Simulation summary

r2SCAN+rVV10 gives a freestanding sheet of InGeTe (space group R-3m, #166) (1-layer slab) (remark: doubtful: it includes the strain energy of another functional's geometry) an enthalpy of formation of -0.21 eV/atom.

DFT-HSE06 gives Fe$_{4}$Si$_{3}$Ge$_{5}$ (space group C2, #5) an enthalpy of formation of 0.29 eV/atom.

DFT-r2SCAN predicts that NiMn$_{2}$O$_{8}$ (space group P-3, #147) (remark: doubtful: it includes the strain energy of another functional's geometry) has an enthalpy of formation of -1.16 eV/atom.

vdW-DF3-opt1 predicts that Nb$_{2}$Te (space group P4/nmm, #129) (remark: doubtful: it includes the strain energy of another functional's geometry) has an enthalpy of formation of -0.27 eV/atom.

PET-OMAD-S (machine-learned potential) gives In4B4P2SbAs5 (space group I-42m) an enthalpy of formation of 0.15 eV/atom.

r2SCAN+D3(BJ) gives VTa$_{3}$Se$_{10}$ (space group Pm, #6) an enthalpy of formation of -0.50 eV/atom.

MS-B86bl predicts that quaternary Heusler SnCoRhMn (remark: doubtful: it includes the strain energy of another functional's geometry) has an enthalpy of formation of -0.41 eV/atom.

AM05 gives Ni2In3 (space group P-3m1) (remark: doubtful: it includes the strain energy of another functional's geometry) an enthalpy of formation of -0.15 eV/atom. In the lab, it shows a formation enthalpy of -104 kJ/mol, or -0.215 eV per atom (at 298 K).

PET-OMat-S (machine-learned potential) gives a sheet of RhMnSe4 (space group P2/m) (1 layer) (remark: doubtful: it includes the strain energy of another functional's geometry) an enthalpy of formation of -0.41 eV/atom.

TM predicts that Bi$_{3}$Sr$_{4}$Ba$_{2}$O$_{2}$ (space group I4/mmm, #139) (remark: doubtful: it includes the strain energy of another functional's geometry) has an enthalpy of formation of -1.60 eV/atom.

DFT-r2SCAN gives Ni$_{6}$Pd (space group R-3m, #166) an enthalpy of formation of 0.06 eV/atom.

MS0 gives thallium gallium diselenide (TlGaSe$_{2}$) (space group I4/mcm, #140) an enthalpy of formation of -0.55 eV/atom.